First-principles data

Heusler MgPd$_{2}$Sb / WC / ΔE$_{f}$ -0.6 eV/atom
Na$_{2}$ZrO$_{3}$ (Cmmm, orthorhombic) / LDA / ΔE$_{f}$ -2.9 eV/atom; vs observed: Na2ZrO3 (C2/c): formation enthalpy = -1686 kJ/mol (powder, 298.15 K, hydrofluoric-acid solution calorimetry)
Ca2PbSnO6 (P21/c) / HSE06 / ΔE$_{f}$ -2.0 eV/atom
La$_{2}$Hf$_{2}$O$_{7}$ (C2/m, monoclinic) / PBEsol / ΔE$_{f}$ -3.4 eV/atom
BaSrBiVO$_{6}$ (R3, rhombohedral) / r²SCAN / ΔE$_{f}$ -2.5 eV/atom
Hf$_{2}$TiPt$_{9}$ (P$\bar{3}$m1, trigonal) / HSE06 / ΔE$_{f}$ -1.2 eV/atom
InAl$_{2}$P$_{2}$N (P3m1, trigonal) / PET-OMAD-S (machine-learned potential) / ΔE$_{f}$ -0.4 eV/atom
ScHf3Zr2 (P-62m) / HSE06 / ΔE$_{f}$ 0.0 eV/atom
Ta$_{3}$TiW$_{4}$ (P4/mmm, tetragonal) / LDA / ΔE$_{f}$ -0.1 eV/atom
Ti$_{5}$S$_{4}$ (I4/m, tetragonal) / HSE06 / ΔE$_{f}$ -1.4 eV/atom
Mg$_{2}$Y$_{3}$Zn (P$\bar{3}$m1, trigonal) / r²SCAN / ΔE$_{f}$ -0.2 eV/atom
Ti$_{4}$CuAgAl$_{6}$ (C2/m, monoclinic) / SCAN (remark: doubtful: it includes the strain energy of another functional's geometry) / ΔE$_{f}$ -0.4 eV/atom
Cs$_{2}$K$_{3}$NaH$_{4}$Br$_{2}$ (Amm2, orthorhombic) / PBEsol / ΔE$_{f}$ -0.7 eV/atom
Fe$_{7}$Co (Im$\bar{3}$m, cubic) / r²SCAN / ΔE$_{f}$ -0.1 eV/atom
Cd$_{5}$S$_{2}$Se$_{3}$ (Imm2, orthorhombic) / PET-MAD-S 1.6 (machine-learned potential) / ΔE$_{f}$ -0.8 eV/atom
Ti3GaB4 (Pmmm) / PBEsol / ΔE$_{f}$ -0.9 eV/atom
Rh2AgSn (Fm-3m) / r2SCAN-L / ΔE$_{f}$ -0.2 eV/atom
Cs$_{6}$OPo$_{2}$ (P$\bar{3}$m1, trigonal) / r²SCAN / ΔE$_{f}$ -1.2 eV/atom
NaLu$_{2}$NbO$_{6}$ (R3, rhombohedral) / BLYP / ΔE$_{f}$ -3.3 eV/atom
Na2InAlSe4 (I-4) / PBEsol+D3(BJ) (remark: doubtful: it relaxed to a cell whose proportions differ from the given one's by over 8%) / ΔE$_{f}$ -0.9 eV/atom
AlGa2PBi2 (I-4m2) / SevenNet-l3i5 (machine-learned potential) / ΔE$_{f}$ 0.0 eV/atom
VAg (P4/nmm, tetragonal) / LDA / ΔE$_{f}$ 0.2 eV/atom
Rb$_{2}$AuBi (Cmcm, orthorhombic) / r²SCAN / ΔE$_{f}$ -0.5 eV/atom
CrAlS$_{3}$ (Cmc2$_{1}$, orthorhombic) / LDA (remark: doubtful: it includes the strain energy of another functional's geometry) / ΔE$_{f}$ -1.1 eV/atom